First-principles data

Within BEEF-vdW, Cs2AgBiBr6 (Fm-3m) is found to have a volume of 39 Å³ per atom.
monoclinic Rb5Li6B11O22 (C2) was studied in vdW-DF3-opt2, where its formation energy equals -2.5 eV per atom.
Experimentally, YAu2 (I4/mmm) has a = 3.691, c = 8.959 Å (MoSi2 type). tetragonal Y-Au compound YAu2 (I4/mmm) was studied in rev-vdW-DF2, where its lattice constant a equals 3.719 Å and its lattice constant c equals 9.007 Å.
Experiment gives InBr (Cmcm) a formation enthalpy of -173.6 kJ/mol (298 K). Within PET-MAD (a learned potential that was trained on r2SCAN), at its own relaxed structure and not DFT's, orthorhombic InBr (indium(I) bromide) (Cmcm) is found to have a formation energy of -0.8 eV per atom.
calomel (mercurous chloride) (geometry optimized at the r²SCAN+rVV10 level) was studied in G0W0 from r2SCAN, where its calculated least direct gap equals 4.53 eV.
As measured, NaB3O5 (P21/c) has a volume of 11.12 Å³/atom (diffraction). Within BEEF-vdW, monoclinic NaB3O5 (sodium triborate) (P21/c) is found to have a volume of 12 Å³ per atom.
In the lab, RbTi2(PO4)3 (R-3c) shows a bulk modulus of 104 GPa (R-3c, single crystal, high-pressure single-crystal XRD). rhombohedral RbTi2(PO4)3 (R-3c) was studied in vdW-DF3-opt2, where its bulk modulus equals 118 GPa.
Experimentally, LuH2 (Fm-3m) has a volume of 10.62 Å³/atom (diffraction). fluorite-type lutetium dihydride was studied in LDA, where its volume equals 10 Å³ per atom.